First-principles data

At the vdW-DF level, W2Ta2Si3Ge in Pmm2, No. 25 (remark: doubtful: it relaxed to a cell whose proportions differ from the given one's by over 8%) shows a density of states within about 0.2 eV of the Fermi energy of 0.517 states/eV per atom.
According to r²SCAN, Nb3Mo3CoAg in R3, No. 146 (+1.5% isotropic strain within the (0001) plane) has a density of states within about 0.2 eV of the Fermi energy of 0.953 states/eV per atom, a degree of spin polarisation around EF of 15.37 % and a largest single-site spin moment (m_max) of 1.678 μB.
According to PET-OMAD-S (machine-learned potential), HgSnNAs in R3m, No. 160 has a V/N of 21.2 A^3/atom.
As measured, HfSiO4 (I41/amd) has a volume of 10.73 Å³/atom (diffraction). At the MACE-MPA-0+D3(BJ) (machine-learned potential) level, HfSiO4 (hafnium silicate) in F-43m, No. 216 shows a V/N of 23.3 A^3/atom.
At the MACE-MPA-0 (machine-learned potential) level, Cd5Zn5S2Te8 in Cm, No. 8 shows a heat of formation of -0.49 eV per atom.
According to r²SCAN, ZnCdIn4Se8 in C2, No. 5 (+0.5% uniaxial deformation along [001]) has a V/N of 28.5 A^3/atom.
According to PBEsol, CaCo2TiO6 in R32 has a density of 5.371 g/cc, a mean NN distance of 1.910 Å, a lattice parameter a of 5.172 Å, a unit cell dimension c of 12.08 Å and a mean Ti-site bond distance (CN = 3) of 1.922 Å.
According to GFN1-xTB (tight binding), GeSi8C3 in Cm (+1% uniaxial strain along [001]) has a density of states within about 0.4 eV of the Fermi energy of 0.164 states/eV per atom, an E_strained − E_unstrained of 0.800 meV atom⁻¹ and a stress along the uniaxial loading direction (positive for tension) of 1.491 GPa.
According to PBE, ScCo3P2 in P6/mmm, No. 191 (+1.2% shear, axes [1-100] and [0001]) has a density of states within about 0.2 eV of the Fermi energy of 0.640 states/eV per atom, a degree of spin polarisation around EF of 13.67 %, a largest single-site spin moment (m_max) of 0.052 μB, an E_strained − E_unstrained of 0.533 meV atom⁻¹ and a shear stress of 1.138 GPa.
At the PBEsol level, PbAl2TiO6 in P4/mmm, No. 123 shows a calculated smallest direct gap of 1.001 eV.
At the PBEsol level, Pb3SSeTe in P3m1, No. 156 shows a C33 of 73.69 GPa, a C44 of 47.66 GPa, a Poisson's ratio from the Hill-averaged bulk and shear moduli of 0.263, an aggregate compressional wave velocity VP of 3.342 km s⁻¹, an isotropic aggregate VS of 1.896 km s⁻¹ and a ΘD (elastic) of 204.2 K.
At the PET-OMat-S (machine-learned potential) level, SnGe5N8 in Pm (-1.2% biaxial strain in the (001) plane) shows a V/N of 13.2 A^3/atom.
In experiments on VSi2 (P6422), the volume is 12.82 Å³/atom (diffraction). According to PBE, VSi2 (vanadium disilicide) in I4/mmm, No. 139 has a V/N of 12.9 A^3/atom.
According to PET-OMat-S (machine-learned potential), Ni2GeSi in Pmn21, No. 31 (-2% isotropic strain within the (001) plane) has a V/N of 12.7 A^3/atom.
According to PBEsol, SrRuO3 (SRO) in Imma, No. 74 (+4.5% shear, axes [010] and [100]) has a mean NN distance of 2.075 Å, a d_min(Sr–first shell) of 2.465 Å and a distance from strontium to the furthest atom in its first coordination sphere of 2.699 Å.
According to PET-OMat-S (machine-learned potential), Co2Cu2AlGaAs2 in Pm, No. 6 has a V/N of 14.0 A^3/atom.
In experiments on GdAlO3 (Pnma), the volume is 10.38 Å³/atom (295 K, diffraction). At the SevenNet-0+D3(BJ) (machine-learned potential) level, GdAlO3 (gadolinium aluminate) in P3m1, No. 156 shows a V/N of 11.9 A^3/atom.
According to MACE-MPA-0 (machine-learned potential), RuCo2NiSi8 in P4/mmm, No. 123 has a heat of formation of -0.42 eV per atom.
At the MS2 level, ZrTiS4 in I-4m2, No. 119 (remark: doubtful) shows a density of states within about 0.2 eV of the Fermi energy of 0.055 states/eV per atom.
At the revTPSS level, ZrVN2 in P4/mmm, No. 123 (+2.25% uniaxial deformation along [110]) shows a magnetization M of 0.39 Bohr magnetons per atom.
At the PBEsol level, Cu2ZnO4 in I41/amd, No. 141 shows a lattice parameter a of 5.418 Å, a unit cell dimension c of 10.39 Å, a density of 5.586 g/cc, a mean NN distance of 1.855 Å, a d_min(Cu–first shell) of 1.836 Å and a distance from copper to the furthest atom in its first coordination sphere of 1.836 Å.
According to PBEsol, Nb2WCrN4 in Amm2, No. 38 has a heat of formation of -0.95 eV per atom.
At the PET-OMat-S+D3(BJ) (machine-learned potential) level, InAlSn2O6 in R3, No. 146 (+1% isotropic strain within the (0001) plane) shows a V/N of 12.6 A^3/atom.
According to MACE-MPA-0 (machine-learned potential), RuIr5 in C2/m, No. 12 (-1.2% uniaxial deformation along [001]) has an E_strained − E_unstrained of 4.174 meV atom⁻¹ and a stress along the uniaxial loading direction (positive for tension) of -7.849 GPa.